## CsCl-type MgTb
hybrid DFT (HSE06) results
average DOS within approximately ±0.2 eV of the Fermi level: 1.785 states/eV per atom
spin polarization near the Fermi level: -67.54 %
largest local spin magnetic moment μ_spin: 6.509 μ_B
expt.: ordered moment = 7.34 μB (for Tb, 4.2 K, neutron diffraction)

## CoCuO3 (space group R-3, no. 148), (11-20)-oriented surface, 9.7 Å thin film
DFT (r2SCAN) results
average DOS within approximately ±0.2 eV of the Fermi level: 0.322 states/eV per atom
spin polarization near the Fermi level: -89.50 %
largest local spin magnetic moment μ_spin: 0.797 μ_B

## PdAu2Sn2Sb2 (space group C2/m)
DFT (PBEsol) results
average DOS within approximately ±0.2 eV of the Fermi level: 0.424 states/eV per atom

## HfPtSi (space group P21/m, no. 11), (010)-oriented surface, 5.8 Å thin film
DFT (r2SCAN) results
average DOS within approximately ±0.2 eV of the Fermi level: 0.540 states/eV per atom

## TaCo4Ga3 (space group I4/mmm, no. 139), (100)-oriented surface, 6.1 Å thin film
DFT (r2SCAN) results
average DOS within approximately ±0.2 eV of the Fermi level: 0.539 states/eV per atom
spin polarization near the Fermi level: -19.25 %
largest local spin magnetic moment μ_spin: 1.192 μ_B

## YCoAl2 (space group Cmcm, no. 63), (001)-oriented surface, 7.0 Å thin film
hybrid DFT (HSE06) results
average DOS within approximately ±0.2 eV of the Fermi level: 0.371 states/eV per atom

## Cr2B (dichromium boride), (010) surface slab, thickness ~7 Å, Mo replacing the outermost Cr atoms
MS0 results
remark: doubtful
average DOS within approximately ±0.2 eV of the Fermi level: 0.619 states/eV per atom
spin polarization near the Fermi level: 19.28 %
largest local spin magnetic moment μ_spin: 1.903 μ_B

## Pd2P (space group Fm-3m)
DFT (PBEsol) results
average DOS within approximately ±0.2 eV of the Fermi level: 0.678 states/eV per atom
avg. Fermi velocity vF: 5.708 10⁵ m/s

## BaAuO2 (space group R-3m, no. 166)
r2SCAN+D4 results
average DOS within approximately ±0.2 eV of the Fermi level: 1.532 states/eV per atom
avg. Fermi velocity vF: 1.502 10⁵ m/s

## RuIr2Co (space group I4/mmm, no. 139)
vdW-DF2 results
average DOS within approximately ±0.2 eV of the Fermi level: 1.290 states/eV per atom
avg. Fermi velocity vF: 4.127 10⁵ m/s

## ZrAuIn (space group P63/mmc, no. 194)
r2SCAN+SOC results
average DOS within approximately ±0.2 eV of the Fermi level: 0.316 states/eV per atom

## PtPd3Au2 (space group P4/mmm, no. 123), (110)-oriented surface, 11.9 Å thin film
DFT (PBEsol) results
average DOS within approximately ±0.2 eV of the Fermi level: 1.280 states/eV per atom

## Nb2Mo3 (space group P4/mmm, no. 123)
r2SCAN+SOC results
average DOS within approximately ±0.2 eV of the Fermi level: 0.583 states/eV per atom

## Ba2Au (space group Fd-3m, no. 227), (001)-oriented surface, 9.9 Å thin film
DFT (PBEsol) results
average DOS within approximately ±0.2 eV of the Fermi level: 0.943 states/eV per atom

## Ta2WMn (space group Fm-3m, no. 225), (110)-oriented surface, 6.6 Å thin film
PBEsol+SOC results
average DOS within approximately ±0.2 eV of the Fermi level: 1.048 states/eV per atom
largest local spin magnetic moment μ_spin: 2.044 μ_B
maximum magnitude of the site-projected orbital moment: 0.019 μ_B

## CaLaCo4P4 (space group P4/mmm, no. 123)
hybrid DFT (HSE06) results
average DOS within approximately ±0.2 eV of the Fermi level: 0.366 states/eV per atom
spin polarization near the Fermi level: 3.53 %
largest local spin magnetic moment μ_spin: 0.962 μ_B

## YNb2B6 (space group P6/mmm), (10-10) surface, 14.1 Å film
DFT (r2SCAN) results
average DOS within approximately ±0.2 eV of the Fermi level: 0.224 states/eV per atom

## RhZn2Al6 (space group P-62m, no. 189), (10-10)-oriented surface, 6.1 Å thin film
r2SCAN+D3(BJ)-ATM results
average DOS within approximately ±0.2 eV of the Fermi level: 0.375 states/eV per atom

## LaPdMnGe2 (space group I-4m2, no. 119), (100)-oriented surface, 8.5 Å thin film
DFT (PBEsol) results
average DOS within approximately ±0.2 eV of the Fermi level: 0.801 states/eV per atom
spin polarization near the Fermi level: -11.43 %
largest local spin magnetic moment μ_spin: 3.256 μ_B

## TaPt2 (space group Immm, no. 71)
DFT (PBEsol) results
average DOS within approximately ±0.2 eV of the Fermi level: 0.503 states/eV per atom
avg. Fermi velocity vF: 6.281 10⁵ m/s
Hill-averaged shear modulus GH: 122.4 GPa
E_Hill: 321.1 GPa
Voigt-Reuss-Hill Poisson ratio ν_VRH: 0.312
polycrystalline longitudinal elastic wave velocity vl: 4.693 km/s

## YFe2GeP (space group I4mm), (100) surface, 5.8 Å film
DFT (r2SCAN) results
average DOS within approximately ±0.2 eV of the Fermi level: 0.465 states/eV per atom
spin polarization near the Fermi level: -5.48 %
largest local spin magnetic moment μ_spin: 2.643 μ_B

## RuCo2Ni (space group P-6m2, no. 187)
DFT (PBEsol) results
average DOS within approximately ±0.2 eV of the Fermi level: 1.193 states/eV per atom
avg. Fermi velocity vF: 2.854 10⁵ m/s
spin polarization near the Fermi level: -32.55 %
Hill-averaged shear modulus GH: 123.8 GPa
E_Hill: 319.5 GPa
elastic modulus C11: 442.5 GPa

## CoGa2 (space group Fddd), (010) surface, 4.3 Å film
DFT (r2SCAN) results
average DOS within approximately ±0.2 eV of the Fermi level: 0.692 states/eV per atom

## Sc6Se2S3 (space group C2/m), (010) surface, 16.4 Å film
DFT-LDA results
average DOS within approximately ±0.2 eV of the Fermi level: 0.628 states/eV per atom

## YAu8Al2 (space group C2/m), (110) surface, 8.1 Å film
SG4 results
average DOS within approximately ±0.2 eV of the Fermi level: 0.339 states/eV per atom

## CaFeNiAs2 (space group I-4m2, no. 119), (100)-oriented surface, 4.0 Å thin film
WC results
remark: not the ground state
average DOS within approximately ±0.2 eV of the Fermi level: 0.609 states/eV per atom
spin polarization near the Fermi level: -22.86 %
largest local spin magnetic moment μ_spin: 2.581 μ_B

## Sc4RhPd2Ga (space group R-3m, no. 166), (10-10)-oriented surface, 4.0 Å thin film
hybrid DFT (HSE06) results
average DOS within approximately ±0.2 eV of the Fermi level: 0.488 states/eV per atom

## NbRuP (space group Pnma, no. 62), (001)-oriented surface, 3.6 Å thin film
BEEF-vdW results
average DOS within approximately ±0.2 eV of the Fermi level: 1.069 states/eV per atom

## Ir3Co (space group R-3m)
PBEsol+SOC results
average DOS within approximately ±0.2 eV of the Fermi level: 1.051 states/eV per atom
largest local spin magnetic moment μ_spin: 1.466 μ_B
maximum magnitude of the site-projected orbital moment: 0.086 μ_B

## MgLa2Co2 (space group C2/m)
rMS-RPBEl results
average DOS within approximately ±0.2 eV of the Fermi level: 0.657 states/eV per atom

## BaMgAu2Al2 (space group P-3m1, no. 164), (11-20)-oriented surface, 4.5 Å thin film
DFT (PBEsol) results
average DOS within approximately ±0.2 eV of the Fermi level: 0.664 states/eV per atom

## Ru3CoAl4 (space group I4/mmm), (100) surface, 6.2 Å film
DFT (r2SCAN) results
average DOS within approximately ±0.2 eV of the Fermi level: 0.505 states/eV per atom
spin polarization near the Fermi level: -13.18 %
largest local spin magnetic moment μ_spin: 1.721 μ_B